DFT results

* GaN, (10-10) face, film thickness 8.4 Å: r2SCAN+rVV10 calculated lowest direct bandgap 1.802 eV; vs expt.: bulk GaN (2H, P63mc): band gap = 3.39 eV (direct)
* zinc-blende HgSe (space group F-43m), (110) face, film thickness 8.9 Å: DFT (PBE) calculated lowest direct bandgap 0.569 eV; vs expt.: bulk HgSe (F-43m): band gap = 0.0 eV (zero-gap material)
* GaAl2PAs2 (space group P3m1), (11-20) face, film thickness 4.0 Å: r2SCAN meta-GGA calculated lowest direct bandgap 2.390 eV
* GeSb2Te4 (space group R3m), sheet, 1 layer: DFT-LDA calculated lowest direct bandgap 0.535 eV
* HfTiGe2Te8 (space group Cm), two-dimensional crystal, N = 2 layers: HSE06 hybrid DFT calculated lowest direct bandgap 1.009 eV
* Ga2AlAs3 (space group Imm2): PBE0@PBE calculated lowest direct bandgap 2.237 eV
* GeAsSe (space group Pnna): DFT-LDA calculated lowest direct bandgap 1.206 eV
* tetragonal BaO2 (space group I4/mmm), (001) face, film thickness 6.8 Å: HSE06@PBE calculated lowest direct bandgap 4.242 eV
* SiC (space group P63/mmc), (10-10) face, film thickness 4.9 Å: DFT (PBEsol) (remark: doubtful: the gap is so narrow that the bands may be crossed or inverted) calculated lowest direct bandgap 0.467 eV; vs expt.: bulk SiC (3C, F-43m): smallest direct gap = 6.0 eV (298 K)
* GeSb2Se4 (space group R3m), two-dimensional crystal, layer number N = 1: rev-vdW-DF2 (remark: doubtful: the gap is so narrow that the bands may be crossed or inverted) calculated lowest direct bandgap 0.394 eV
* WZ GaAs, (11-20) face, film thickness 4.1 Å: r2SCAN meta-GGA calculated lowest direct bandgap 2.079 eV; vs expt.: bulk GaAs (cubic, F-43m): band gap = 1.42 eV (direct)
* Mg4ZnO5 (space group C2/m), (100) face, film thickness 17.2 Å: SCAN calculated lowest direct bandgap 0.505 eV
* CaO, (001) face, film thickness 9.7 Å: HSE06@PBE calculated lowest direct bandgap 4.272 eV; vs expt.: bulk CaO (NaCl type, Fm-3m): smallest direct gap = 6.88 eV (single crystal, 2 K, direct gap at X point)
* HfS3 (space group P21/m): PBE0@PBE calculated lowest direct bandgap 2.743 eV; vs expt.: HfS3 (monoclinic ZrSe3-type, P21/m): smallest direct gap = 2.3 eV (nanostructure, UV-vis-NIR absorption)
* Sc2TiSiO7 (space group Cm): r2SCAN meta-GGA calculated lowest direct bandgap 4.669 eV
* cinnabar CdTe (space group P3121), (10-10) surface, 9.1 Å film: r2SCAN meta-GGA calculated lowest direct bandgap 0.978 eV; vs expt.: bulk CdTe (cubic, F-43m): band gap = 1.45 eV